Within DFT (PBE), tetragonal iron hemiboride is found to have a DOS near EF (about ±0.2 eV) of 0.754 states/eV per atom, a near-EF spin polarization of -19.58 % and a maximum local spin moment of 1.873 μB. As measured, it has an ordered moment of 1.9 μB (tetragonal CuAl2-type, for Fe).
Within PBE+D3(BJ)+SOC, Al4Se3Te3 [P2/m] (+1.5% biaxial strain in the (001) plane) is found to have a calculated energy band gap of 0.00 eV.
orthorhombic Nb4C3N [Pmm2] was studied in DFT (PBE), where its cell volume per atom equals 11.4 Å^3/atom.
rhombohedral CoCu2Al [R-3m] was studied in PET-OMat-S (machine-learned potential) (remark: without LO-TO splitting), where its highest optical phonon frequency at Γ equals 319 cm⁻¹.
tetragonal HfZr3O8 [P-4m2] (+0.75% equibiaxial strain in (100)) was studied in PBE0@PBE, where its calculated energy band gap equals 6.84 eV.
3R-MoS2 [R3m] was studied in GFN1-xTB (tight binding) (remark: doubtful: it relaxed to a cell whose proportions differ from the given one's by over 8%), where its harmonic mean of the directional hole effective masses equals 0.991 m_0. As measured, MoS2 (2H, P63/mmc) has a hole mass of 0.8 m_e (in the basal plane, 20 K, ARPES).
Within DFT (PBEsol), rhombohedral Hf2CN [R-3m] is found to have a DOS near EF (about ±0.2 eV) of 0.228 states/eV per atom.
Within DFT (PBEsol), hexagonal barium silicide [P6/mmm] (P = 1 GPa) is found to have a wavenumber of the lowest-lying optical phonon at the Brillouin zone centre (negative if imaginary) of -81.03 cm⁻¹.
orthorhombic Nb5MoN6 [Amm2] (+2% uniaxial strain parallel to [010]) was studied in r2SCAN meta-GGA, where its DOS near EF (about ±0.4 eV) equals 0.200 states/eV per atom.
tetragonal V3PdCu3Mg [P4mm] (-1.2% equibiaxial strain in (001)) was studied in DFT (PBE) (remark: doubtful: the average over energy may be far from the value at the Fermi level itself, and can even change the other way), where its DOS near EF (about ±0.2 eV) equals 0.611 states/eV per atom.
Within PBE+U, orthorhombic CsLi2FeO3 [Pmmn] is found to have a cell volume per atom of 19.0 Å^3/atom.
P-gold monobromide was studied in PBE+D3(BJ), where its cell volume per atom equals 27.3 Å^3/atom. Experiment gives it a volume of 28.02 Å³/atom (diffraction).
hexagonal WMoTe4 [P-6m2] (+1.6% uniaxial strain parallel to [1-100]) was studied in vdW-DF-cx, where its cell volume per atom equals 25.3 Å^3/atom.
Within DFT (PBE), monoclinic Cd3HgS3Se [Pm] (remark: doubtful: it includes the strain energy of another functional's geometry) is found to have a formation energy per atom of -0.53 eV/atom.
Within r2SCAN meta-GGA, WSO6 [P4mm] (remark: doubtful) is found to have a me* of 0.57 m_0.
Within DFT (PBE), Ba2ZrTiO6 [Amm2] is found to have a cell volume per atom of 14.1 Å^3/atom.